Calculated properties

hybrid DFT (HSE06) predicts that monoclinic Bi2NaO6Ru [P21/c] (remark: not the ground state) has a theoretical band gap of 1.3 eV.
hybrid DFT (HSE06) gives HgZn3S2Se2 [Pmm2] a theoretical band gap of 1.6 eV.
hybrid DFT (HSE06) predicts that a monoclinic CsHSe(010) slab [P21/m] (11.1 Å thick) has a theoretical band gap of 3.6 eV.
DFT (LDA) gives beta-beryllium oxide a theoretical band gap of 7.2 eV. As measured, BeO (wurtzite, P63mc) has a band gap of 10.6 eV.
SOGGA predicts that the (101) surface of Nb5Te4 [I4/m] (6.8 Å film) has a theoretical band gap of 0.0 eV.
B1WC predicts that monoclinic As3SbSe2Te4 [Cm] (remark: doubtful: the cell's symmetry or starting geometry may have kept it from a lower structure) has a theoretical band gap of 0.6 eV.
WC predicts that the (010) surface of LaYPd2In4 [Amm2] (11.4 Å film) has a theoretical band gap of 0.0 eV.
DFT (r2SCAN) predicts that BaO [P42/mnm] has a theoretical band gap of 2.0 eV. In the lab, BaO (Fm-3m) shows a band gap of 4.2 eV (single crystal).
HISS gives orthorhombic Mn3Sc2Zn4 [Fmmm] a theoretical band gap of 0.0 eV.
hybrid DFT (HSE06) gives monoclinic Mg3SSe4Zn2 [C2] a theoretical band gap of 3.3 eV.
PBEsol+D3(BJ) gives monoclinic bismuth selenoiodide [P21/m] a theoretical band gap of 1.2 eV. In the lab, BiSeI (SbSI type, Pnma) shows a band gap of 1.32 eV.
hybrid DFT (HSE06) predicts that the (110) surface of Ca2Ti2SnO8 [C2/m] (5.3 Å film) has a theoretical band gap of 4.9 eV.
hybrid DFT (HSE06) predicts that an orthorhombic Bi4SbY5(100) slab [Immm] (8.8 Å thick) has a theoretical band gap of 0.0 eV.
DFT (PBEsol) predicts that the (100) surface of In4AlP5 [I-4m2] (6.1 Å film) has a theoretical band gap of 0.4 eV. As measured, Al0.2In0.8P (P63mc) has a band gap of 1.8 eV (nanostructure, 300 K, broad cathodoluminescence peak assigned to the shell).
HISS predicts that the (10-10) surface of CaNi2Ga [P63/mmc] (3.5 Å film) has a theoretical band gap of 0.0 eV.
DFT (LDA) gives the (010) surface of Ni3AgSn2Sb [Cm] (6.2 Å film) a theoretical band gap of 0.0 eV.
HSE12 gives trigonal Br6Na3Sc [P-31c] a theoretical band gap of 5.4 eV.
BLYP+D3(BJ) predicts that an orthorhombic CN(010) slab [Pnnm] (15.8 Å thick) has a theoretical band gap of 0.0 eV.
HISS predicts that orthorhombic BY [Cmcm] has a theoretical band gap of 0.0 eV.
HSEsol gives orthorhombic S2Se5Sr8Te [Immm] a theoretical band gap of 2.8 eV.
DFT (r2SCAN) gives the (010) surface of W7Ag [Cmmm] (4.4 Å film) a theoretical band gap of 0.0 eV.
r2SCAN+SOC gives a tetragonal LaNRh2Si2(100) slab [I4/mmm] (8.0 Å thick) a theoretical band gap of 0.0 eV.
DFT (LDA) gives a tetragonal Cu2Si2U(100) slab [I4/mmm] (3.9 Å thick) a theoretical band gap of 0.0 eV. Experiment gives bulk Cu2Si2U (I4/mmm) a band gap of 0 eV (a metal, no gap).
TASK predicts that orthorhombic AlAsGaSb [Pmm2] has a theoretical band gap of 1.4 eV.